DFT results

O4 Ta1 Y1 [P4̄m2, No. 115] (pressurized to 9 GPa) was studied in r²SCAN+SOC, where its volume equals 10.9 Å³/atom. Experimentally, O4 Ta1 Y1 (P2/c) at ambient pressure has a volume of 12.22 Å³/atom (diffraction).
Within PET-OMat-S (machine-learned potential), SnWO5 [Pm] (+0.75% biaxial strain in the (010) plane) is found to have a volume of 14.4 Å³/atom.
Within LDA, As2 B3 Ga1 N2 [P3m1, No. 156] is found to have a volume of 12.2 Å³/atom.
Within MACE-MPA-0 (machine-learned potential), Ag3 Ni3 Sn2 [Pmm2, No. 25] is found to have a volume of 16.1 Å³/atom.